DFT results

crystal; symmetry; system; method; atomic volume [Å^3/atom]; observed
As1 Cl2 H4 P1; P1; -; DFT (r2SCAN); 18.5; -
Na2GaAlTe4; I-42m; -; r2SCAN+rVV10; 28.5; -
vanadium fluoride V5F12; C2; -; r2SCAN+U; 12.1; -
titanium arsenide Ti5As3; P6_3/mcm; -; DFT (r2SCAN); 15.9; -
strontium titanium fluoride SrTiF4; I4_1/amd; -; r2SCAN+U; 13.7; -
As1 La6 Te2; P-62m; -; DFT-PBE; 31.7; -
gadolinium tungsten nickel boride GdWNiB6; Imm2; -; DFT (r2SCAN); 9.8; -
B1 O4 W1; I4_1/amd; -; DFT-PBEsol; 8.8; -
Zr4Mn5Co7Ir4 intermetallic; I-4; -; DFT (r2SCAN); 14.6; -
Tl7Ni2F11; I4/mmm; -; r2SCAN+U; 18.4; -
Hf2SbAs; P-4m2; -; DFT (r2SCAN); 29.9; -
CuC4N3; R-3c; -; DFT (r2SCAN); 11.3; -
LiMnCoAs; F-43m; -; DFT (r2SCAN); 11.9; -
LaNi3Pt2 intermetallic; Cmmm; -; DFT (r2SCAN); 15.8; -
zirconium titanium fluoride ZrTiF6; Fm-3m; -; hybrid DFT (HSE06); 17.6; volume 17.29 Å³/atom (diffraction)
Pt2Tl intermetallic; Fd-3m; -; DFT (r2SCAN); 18.9; -
titanium mercury thallium nitride Ti6HgTlN2; Fm-3m; -; DFT (r2SCAN); 14.6; -
cesium rubidium oxide CsRbO; P2/m; -; DFT (r2SCAN); 32.0; -
silver neodymium telluride Ag3NdTe3; R-3; spin polarization neglected; DFT-PBE; 28.9; -
LaO(OH) (lanthanum oxide hydroxide); P2_1; -; r2SCAN+D4; 13.2; -
lutetium bismuth oxide LuBiO3; R3c; -; DFT (r2SCAN); 15.2; -
KCo2(PO4)2; R-3; -; DFT (r2SCAN); 12.8; -
Dy3 I1 O4; Cmcm; -; DFT-PBE; 18.1; -
(H3O)UO2(PO4); Pc; -; r2SCAN+rVV10; 12.8; -
Na2BiAsO6; R-3; -; DFT (r2SCAN); 11.3; -
α-Sr2VO4; I4/mmm; -; r2SCAN+U+rVV10; 13.3; volume 13.22 Å³/atom (diffraction)
rubidium lutetium chloride Rb2LuCl5; C2; -; DFT-PBE; 32.8; -
Dy2 Si1 Te1; R-3m; -; DFT-PBE; 27.3; -
Heusler Ru2HfSn; Fm-3m; -; DFT-PBE; 16.8; -
barium ruthenium chloride Ba2RuCl6; Fm-3m; -; r2SCAN+rVV10; 24.1; -
calcium zinc antimonide Ca2ZnSb2; Ibam; -; DFT-PBE; 28.7; -
RbMgAu4; Cmmm; -; DFT (r2SCAN); 22.5; -